{"formula": "monoclinic Li2V3BiO8", "sg": "C2/c", "xc": "PBE+U", "maximum site-projected spin moment [μB]": 1.860}
{"formula": "monoclinic K3V8O17", "sg": "Cm", "xc": "PBE+U", "maximum site-projected spin moment [μB]": 1.810}
{"formula": "cubic BaPbFeBiO6", "sg": "F-43m", "case": "in the ferromagnetic phase", "xc": "HSEsol", "maximum site-projected spin moment [μB]": 3.298}
{"formula": "KLaCrO3", "sg": "C2", "case": "+2.4% biaxial strain in the (001) plane", "xc": "PBE+U", "maximum site-projected spin moment [μB]": 3.413}
{"formula": "α-FeSO4", "sg": "Cmcm", "case": "spins ferromagnetic", "xc": "PBE+U", "maximum site-projected spin moment [μB]": 3.437, "measured": "FeSO4 (CrVO4 type, Cmcm): ordered moment 4.1 μB (for Fe)"}
{"formula": "ilmenite-type manganese metastannate", "case": "(0001)-plane biaxial strain: -0.75%", "xc": "LDA", "maximum site-projected spin moment [μB]": 4.731}
{"formula": "cubic EuB6 (europium hexaboride)", "sg": "Pm-3m", "xc": "LDA", "maximum site-projected spin moment [μB]": 6.865}
{"formula": "NiVSbO6", "sg": "Cc", "case": "on the lattice of NiVBiO6", "xc": "RPBE", "maximum site-projected spin moment [μB]": 1.508}
{"formula": "triclinic NiNb2O6 (nickel(II) niobate)", "sg": "P-1", "xc": "r2SCAN", "maximum site-projected spin moment [μB]": 1.615}
{"formula": "trigonal Mn2CoO3", "sg": "P-3m1", "xc": "revPBE", "maximum site-projected spin moment [μB]": 4.314}
{"formula": "Li6Ti2CrF18", "sg": "P-3m1", "xc": "PBE+U", "maximum site-projected spin moment [μB]": 2.000}
{"formula": "RbMnZrF7", "sg": "Cmcm", "xc": "r2SCAN", "maximum site-projected spin moment [μB]": 4.650}
{"formula": "rhombohedral GeCr2SiTe6", "sg": "R3", "case": "[1-100], [11-20] shear strain component = +2.25%", "xc": "LDA", "maximum site-projected spin moment [μB]": 3.164}
{"formula": "orthorhombic FePO4 (ferric orthophosphate)", "sg": "Cmcm", "xc": "r2SCAN", "maximum site-projected spin moment [μB]": 4.187, "energy relative to the P3121 phase [meV atom⁻¹]": 5.26, "measured": "FePO4 (Pnma): ordered moment 4.15 μB (for Fe, at 2 K, by neutron diffraction, on a powder)"}
{"formula": "rhombohedral Mn2OS", "sg": "R-3m", "xc": "PBEsol", "maximum site-projected spin moment [μB]": 4.021, "orientationally averaged effective hole mass (harmonic average) [m0]": 0.380}
{"formula": "trigonal Mg3MnZn2O6", "sg": "P3m1", "case": "ordered, space group P3m1, 25% unlike pairs", "xc": "r2SCAN", "remark": "not the ground state", "maximum site-projected spin moment [μB]": 3.971}
{"formula": "Cu2V4O11", "sg": "C2/m", "xc": "PBE+U", "maximum site-projected spin moment [μB]": 0.000}
{"formula": "rhombohedral Li3V3NbO8", "sg": "R-3m", "xc": "PBE", "remark": "not the ground state", "maximum site-projected spin moment [μB]": 1.875}
{"formula": "BaMoP2O8", "sg": "C2/m", "case": "+2% uniaxial strain along [001], other dimensions held", "xc": "LDA", "maximum site-projected spin moment [μB]": 1.550, "measured": "BaMoP2O8 (C2/m): ordered moment 1.42 μB (for Mo, with a calculated covalent form factor, at 1.5 K, by neutron diffraction, on a powder)"}
{"formula": "monoclinic BaMn8P4", "sg": "C2/m", "xc": "PBE", "maximum site-projected spin moment [μB]": 2.570}
{"formula": "orthorhombic Ba3LaMn2O8", "sg": "Amm2", "xc": "r2SCAN", "maximum site-projected spin moment [μB]": 3.420}
{"formula": "cubic Cu6FeGeS8", "sg": "F-43m", "case": "under 10 GPa", "xc": "LDA", "remark": "doubtful", "maximum site-projected spin moment [μB]": 0.578}
{"formula": "orthorhombic NbVO4", "sg": "Cmmm", "case": "+0.75% axial strain in the [001] direction", "xc": "HSE06", "maximum site-projected spin moment [μB]": 1.822}
{"formula": "KTlCr2F6", "sg": "Fm-3m", "xc": "LDA", "maximum site-projected spin moment [μB]": 3.165}